Simulation summary

* Co3Cs4O8 [P-4, No. 81]: r2SCAN+U volume per atom 20.0 A^3/atom
* CoCs2FeO6 [Pm, No. 6]: r2SCAN+U volume per atom 20.4 A^3/atom
* MgPb5 [P-6m2, No. 187]: r²SCAN volume per atom 29.8 A^3/atom
* B2Os3Y [P6/mmm, No. 191]: GGA-PBE volume per atom 13.5 A^3/atom
* LiTaS2 [R3m]: r²SCAN volume per atom 15.7 A^3/atom
* BaRu2Sb2 [P4/nmm]: GGA-PBE volume per atom 23.4 A^3/atom
* KH2PO4 [Fdd2]: GGA-PBE volume per atom 12.9 A^3/atom [measured: volume = 11.85 Å³/atom (diffraction)]
* Bi4MnS7 [C2/m, No. 12]: r²SCAN volume per atom 24.8 A^3/atom [measured: volume = 24.44 Å³/atom (293 K, diffraction)]
* LaCl (lanthanum monochloride) [R-3m, No. 166]: r²SCAN volume per atom 34.5 A^3/atom
* MnB4 [Pnnm]: GGA-PBE volume per atom 7.2 A^3/atom [measured: MnB4 (C2/m): volume = 7.33 Å³/atom (diffraction)]
* Cl2Fe3O4Sr2 [I4/mmm, No. 139]: r2SCAN+U volume per atom 18.5 A^3/atom
* Ga2Ge4Mn6Ti [P6/mmm, No. 191]: GGA-PBE volume per atom 14.0 A^3/atom
* AgBaCuS2 [I-4m2, No. 119]: r²SCAN volume per atom 21.0 A^3/atom
* Cr2O5 (dichromium pentoxide) [C2/c, No. 15]: r2SCAN+U volume per atom 12.5 A^3/atom
* F6PtTi [R-3, No. 148]: r²SCAN volume per atom 13.7 A^3/atom
* AlMn3O8Tl [Cm, No. 8]: r2SCAN+rVV10 volume per atom 10.4 A^3/atom
* FeO6Sr2Te [P21/c, No. 14]: r2SCAN+U volume per atom 12.8 A^3/atom
* pyrite-type platinum diphosphide [Pa-3, No. 205]: r²SCAN volume per atom 15.6 A^3/atom [measured: volume = 15.40 Å³/atom (diffraction)]
* As2O3 [P-421c]: GGA-PBE volume per atom 23.1 A^3/atom [measured: As2O3 (P21/c): volume = 16.56 Å³/atom (diffraction)]
* antiperovskite Mn3NPt [Pm-3m, No. 221]: GGA-PBE volume per atom 12.0 A^3/atom [measured: volume = 12.53 Å³/atom (diffraction)]
* KGaGe [P63/mmc]: r2SCAN+rVV10 volume per atom 27.4 A^3/atom
* Ra2AlNbO6 [Fm-3m]: r2SCANh volume per atom 13.2 A^3/atom
* CrGeRuTi [F-43m, No. 216]: GGA-PBE volume per atom 13.9 A^3/atom
* LaIrAl2 [Cmcm]: r²SCAN volume per atom 20.9 A^3/atom